DFT results

[vdW-DF2] CoMgGe (P4/nmm, No. 129), using the CoGaGe cell parameters: total magnetic moment per atom = 0.1 μB/atom
[r2SCAN] Ni7Li3 (C2/m): total magnetic moment per atom = 0.4 μB/atom
[MVS] FeNi2Te4 (C2/m, No. 12), (100) plane strained biaxially by +1%: total magnetic moment per atom = 0.3 μB/atom
[r²SCAN+rVV10] CoNi3 (I4/mmm, No. 139), using the PtNi3 cell parameters: total magnetic moment per atom = 1.1 μB/atom; vs measured: unstrained CoNi3 (alloy, Fm-3m): saturation moment per atom 0.9625 μB (magnetic induction)
[r2SCAN] Ti4CrN5 (R-3m, No. 166), using the Hf4CrN5 cell parameters: total magnetic moment per atom = 0.3 μB/atom
[LDA] Mn3IrRhSe8 (Cm, No. 8), at 4 gigapascals (remark: not the ground state): total magnetic moment per atom = 0.5 μB/atom
[WC] SbCr2AlO6 (R3, No. 146): total magnetic moment per atom = 0.6 μB/atom
[r²SCAN+rVV10] MnSe2 (R-3m), on the lattice of MnS2: total magnetic moment per atom = 1.0 μB/atom; vs measured: MnSe2 (P-3m1): saturation moment per atom 1.3 μB (monolayer, film, approximate, MBE-grown on GaSe-seeded GaAs)
[rev-vdW-DF2] Cr2AlInSe6 (Cm, No. 8), antiferromagnetic order between adjacent (001) planes: total magnetic moment per atom = 0.0 μB/atom
[N12] CoSnF6 (R-3, No. 148): total magnetic moment per atom = 0.4 μB/atom
[r2SCAN] Co4Fe3Ni (P-4m2, No. 115): total magnetic moment per atom = 2.0 μB/atom
[vdW-DF-cx] Mo3Co2Cu3 (R32, No. 155), using the Mo3Rh2Cu3 cell parameters: total magnetic moment per atom = 0.1 μB/atom
[LDA] PuBr3, sheet: total magnetic moment per atom = 1.2 μB/atom
[v2-sregTM] Sr2FeIr4Ge3 (P-4m2): total magnetic moment per atom = 0.3 μB/atom
[r²SCAN-L] Ti2CoN2 (I4/mmm, No. 139) (remark: doubtful): total magnetic moment per atom = 0.1 μB/atom
[LDA] Mn2GeSn (P4/mmm, No. 123) (remark: not the ground state; doubtful: it relaxed to a cell whose proportions differ from the given one's by over 8%): total magnetic moment per atom = 0.4 μB/atom
[LDA] NbNi4Co (F-43m, No. 216): total magnetic moment per atom = 0.3 μB/atom
[LDA] La4VP2Se (P2/m, No. 10) (remark: not the ground state): total magnetic moment per atom = 0.5 μB/atom
[PBEsol] PuAl3 (Pm-3m, No. 221): total magnetic moment per atom = 0.0 μB/atom
[r2SCAN] MnIrCoAl (P4/nmm, No. 129): total magnetic moment per atom = 1.2 μB/atom
[PBEsol] Ni4CoSn (C2/m, No. 12): total magnetic moment per atom = 0.4 μB/atom
[LDA] Mn2CdGa (P4/mmm, No. 123): total magnetic moment per atom = 1.3 μB/atom
[HSE12s] Pt3Fe3Cu2 (Cmmm), on the lattice of Ni3Fe3Cu2 (remark: doubtful: the cell isn't fully relaxed): total magnetic moment per atom = 1.4 μB/atom
[PBEsol+SOC] MnZn3Te2Se2 (Cmm2, No. 35) (remark: not the ground state): total magnetic moment per atom = 0.6 μB/atom